DFT results

With DFT (PBEsol), we obtain for monoclinic ordered Cd0.75Hg0.25S0.75Te0.25 [Pc, No. 7] a volume of 26.9 Å³ per atom. Calculations on cubic Ba2CaSeO6 [Fm-3m, No. 225] with PBE0 yield a highest zone-centre vibration of the computed cell of 741.3 cm⁻¹ and an energy of mixing from Ba3SeO6 and Ca3SeO6 in the R-3 structure of -102.3 meV/atom. Calculations on MnPtO4 [P-1] with r2SCAN+rVV10 yield a calculated band gap of 1.15 eV. Calculations on Cd5OS4 [I-4m2] with PET-OMAD-S (machine-learned potential) yield a shear modulus (Hill average) of 16.02 GPa, a Young's modulus (Hill average) of 44.49 GPa, an elastic constant C11 of 99.59 GPa, an elastic constant C12 of 46.22 GPa, an elastic constant C13 of 60.06 GPa and an elastic constant C33 of 71.36 GPa. Calculations on tetragonal NbPO5 [P4/nmm, No. 129] with DFT (r2SCAN) yield a formation energy of -2.69 eV per atom. Calculations on CaPdAg4 [F-43m] (+1% biaxial strain in the (111) plane, other dimensions held) with DFT (PBEsol) yield a lowest optical phonon at the zone centre (negative if imaginary) of 34.70 cm⁻¹. Calculations on CoCu2In2 [P3m1] (at 16 GPa) with DFT (PBEsol) yield a lattice constant a of 3.989 Å, a lattice constant c of 5.166 Å, a density of 9.696 g/cm³, a mean distance to the nearest neighbour of 2.440 Å, a shortest distance from In to its first shell of neighbours of 2.476 Å and a longest distance from In to its first shell of neighbours of 2.949 Å. Experiment gives Sr2SnO4 (Cmce) an optical gap of 4.6 eV (roughly, at an unstated temperature, by optical absorption). With hybrid DFT (HSE06), we obtain for orthorhombic Sr2SnO4 [Cmce, No. 64] a calculated band gap of 4.67 eV. With vdW-DF-C09, we obtain for cubic TiV2Ir [F-43m, No. 216] a volume of 13.7 Å³ per atom. Calculations on tetragonal CuAgHgI4 [I-4, No. 82] with rVV10 yield a formation energy of -0.50 eV per atom. Calculations on tetragonal Lu3RhNi2 [P4/mmm, No. 123] with HSE12s (remark: without LO-TO splitting) yield a highest zone-center phonon frequency of 146 cm⁻¹. When unstrained SnO2 (rutile, P42/mnm) is measured, the band gap is 3.7 eV (0 K). Calculations on rutile SnO2 (+2% biaxial strain in the (100) plane) with hybrid DFT (HSE06) yield a calculated band gap of 2.56 eV. Calculations on orthorhombic TiPdIn [Cmcm, No. 63] with MACE-MPA-0 (machine-learned potential) yield a formation energy of -0.43 eV per atom. Calculations on monoclinic In2SnI4 [C2/m, No. 12] (at 1.5 GPa) with hybrid DFT (HSE06) yield a calculated smallest direct gap of 1.020 eV. With MS0, we obtain for monoclinic Sn2TeSe4S2 [C2, No. 5] (remark: doubtful: it includes the strain energy of another functional's geometry) an energy of mixing from Sn2TeS6 and Sn2TeSe6 in the P-31m structure of 3.607 meV/atom. Calculations on hexagonal TiCoSi [P-62m, No. 189] with hybrid DFT (HSE06) (remark: doubtful: the average over energy may be far from the value at the Fermi level itself, and can even change the other way) yield a density of states within about 0.2 eV of the Fermi level of 0.363 states/eV per atom. Calculations on trigonal Zr2C [P-3m1, No. 164] (on the lattice of Ta2C) with DFT (PBEsol) yield a density of states within about 0.2 eV of the Fermi level of 0.718 states/eV per atom, a mean Fermi velocity of 3.532 10⁵ m/s, a Drude plasma energy (mean over directions) of 4.602 eV, a Drude plasma energy (in the basal plane) of 4.677 eV, a Drude plasma energy (along c) of 4.450 eV and a resistivity times mean free path, ρλ (mean over directions) of 9.313 10⁻¹⁶ Ω m². Calculations on trigonal H2AsPZrO6 [P3, No. 143] with HSE06+D3 yield a volume of 13.2 Å³ per atom. Calculations on MgCdZn2Te2S2 [P2] with DFT (LDA) yield a calculated band gap of 0.87 eV. Calculations on orthorhombic TaV2C [Cmcm, No. 63] with DFT (PBEsol) yield a formation energy of -0.43 eV per atom. Calculations on rhombohedral Y2SiBr2 [R-3m, No. 166] with r2SCAN+D3(BJ) yield a volume of 28.5 Å³ per atom. Calculations on ZrCuSn [P63mc] with DFT (r2SCAN) yield a formation energy of -0.43 eV per atom. With PET-OMat-S (machine-learned potential), we obtain for rhombohedral NaAlS2 [R3m, No. 160] a lowest optical phonon at the zone centre (negative if imaginary) of 123.9 cm⁻¹. Experiment gives unstrained CdSe (P63mc) a band gap of 1.74 eV (300 K). Calculations on wurtzite CdSe (+1% biaxial strain in the (10-10) plane) with DFT (r2SCAN) yield a calculated smallest direct gap of 1.025 eV.